First-principles data

* SnHf2S6 (space group C2/m): DFT (LDA) volume 20.9 Å³/atom
* NaInS2 (space group I-42d): hybrid DFT (HSE06) volume 26.8 Å³/atom; vs expt.: NaInS2 (R-3m): volume = 20.76 Å³/atom (diffraction)
* AgAu (space group Pmma): PET-MAD-S 1.6 (machine-learned potential) volume 17.7 Å³/atom
* ZnCdMgO3 (space group Cm): r2SCAN+D3(BJ) volume 13.0 Å³/atom